Computed values

Within MS1, La4Se3S5 in P1 (remark: doubtful) is found to have a hole mass (harmonic mean over directions) of 0.388 m_e.

Neutral antisite hafnium on the platinum sublattice (site 1 of 2) in Pt4HfSe10 in P-3m1 (45-atom cell) was studied in r2SCAN+D3(BJ), where its density of states within about 0.4 eV of the Fermi level equals 0.188 states/eV per atom.

Neutral antisite platinum on the rhodium sublattice in PtRhRu2 in P4mm (32-atom cell, from the pure elements) was studied in vdW-DF-cx (remark: doubtful: it includes the strain energy of another functional's geometry), where its defect formation energy equals -0.18 eV.

Within DFT-r2SCAN, a substitutional thallium impurity at the gallium site in GaZnMg6 in I4/mmm (1 in 5) (remark: doubtful: the k-mesh, or the interpolation on it, may be too coarse) is found to have a lattice constant a of 4.593 Å, a lattice constant c of 15.69 Å and a mean distance from the doped site to its 12 nearest neighbours of 3.067 Å.

Within DFT-HSE06, the (100) face of ZrSi2-type hafnium digermanide (5.7 Å film) (remark: doubtful: the cell's symmetry or starting geometry may have kept it from a lower structure) is found to have a work function of 4.49 eV.

Within DFT-PBEsol, Pt substituting for Ga in MnGa4 in Im-3m (1 in 32) is found to have a density of states within about 0.4 eV of the Fermi level of 0.350 states/eV per atom, a net spin moment of the cell of 0.000 μB and a largest spin moment on one atom of 0.787 μB.

Pb substituting for Al (14-fold site) in LuMn4Al8 in C2/m (1 in 16) was studied in DFT-r2SCAN, where its lattice constant a equals 10.08 Å, its lattice constant b equals 8.743 Å, its lattice constant c equals 4.913 Å, its mean distance from the doped site to its 14 nearest neighbours equals 2.930 Å and its change in volume per atom equals 2.617 %.

Within AM05, a neutral W vacancy (site 2 of 3) in VW3N4 in Pmm2 (32-atom cell) is found to have a density of states within about 0.4 eV of the Fermi level of 0.406 states/eV per atom.

cesium lead triiodide in Cmcm was studied in BEEF-vdW, where its volume equals 50.4 Å³ per atom. Experimentally, CsPbI3 (Pnma) has a volume of 44.51 Å³/atom (295 K, diffraction).

Within SCAN+rVV10, the (11-20) face of Al2PAs in R-3m (3.6 Å film) is found to have an electron affinity of 4.35 eV.

Within DFT-r2SCAN, neutral antisite mercury on the titanium sublattice in CdHg2Ti in P4/mmm (32-atom cell) (remark: doubtful) is found to have a net spin moment of the cell of 10.73 μB.

Within DFT-PBEsol, a neutral vanadium-site vacancy in VMgSiO5 in Cc (32-atom cell) (remark: doubtful) is found to have a theoretical widest gap near the Fermi level of 0.973 eV.

Within AM05, a substitutional mercury impurity at the indium site (site 1 of 2) in PbIn2Br6 in R3 (1 in 8) (remark: doubtful: it includes the strain energy of another functional's geometry) is found to have a substitution energy of 2.08 eV.

Within optB86b-vdW, the (001) face of RhIr2 in Immm (12.1 Å film) is found to have a work function of 5.11 eV.

A neutral Sn vacancy in Ti2Ni2Sn in P42/mnm (40-atom cell) was studied in DFT-HSE06, where its density of states within about 0.4 eV of the Fermi level equals 0.422 states/eV per atom.

Within HSE12s, the (100) face of Cu2CaGeSe4 in I-42m (6.1 Å film) is found to have an electron affinity of 3.64 eV.

Within DFT-HSE06, Au substituting for Pt in LaPtPdIn in P-6m2 (1 in 8) is found to have a substitution energy of 0.67 eV.

Ca2SnBiO6 in R3 was studied in DFT (LDA), where its density of states within about 0.4 eV of the Fermi level equals 0.227 states/eV per atom.

LaSF in Pnma was studied in DFT-HSE06, where its theoretical widest gap near the Fermi level equals 4.085 eV and its theoretical gap between filled and empty levels equals 4.085 eV. Measurements on LaSF (tetragonal, PbFCl type, P4/nmm) find an optical gap of 3.0 eV (diffuse reflectance).

Within vdW-DF3-opt1, monazite-type calcium sulfate is found to have a theoretical widest gap near the Fermi level of 6.152 eV and a theoretical gap between filled and empty levels of 6.152 eV.

Within DFT-PBEsol, a substitutional bromine impurity at the sulfur site in TaCs2SI5 in I4mm (1 in 4) (remark: doubtful) is found to have a net spin moment of the cell of 0.410 μB and a largest spin moment on one atom of 0.162 μB.

Within DFT-r2SCAN, a substitutional copper impurity at the iron site in β-LFP (1 in 4) is found to have a lattice constant a of 5.584 Å, a lattice constant b of 8.190 Å, a lattice constant c of 6.108 Å, a mean distance from the doped site to its 6 nearest neighbours of 2.172 Å and a change in volume per atom of -0.936 %.

Within DFT-r2SCAN, the (001) face of AlSc3N4 in Pmmn (12.3 Å film) is found to have an electron affinity of 2.45 eV.

Within DFT-r2SCAN, Sr5Ga2Bi in I4/mcm is found to have a density of states within about 0.4 eV of the Fermi level of 0.794 states/eV per atom.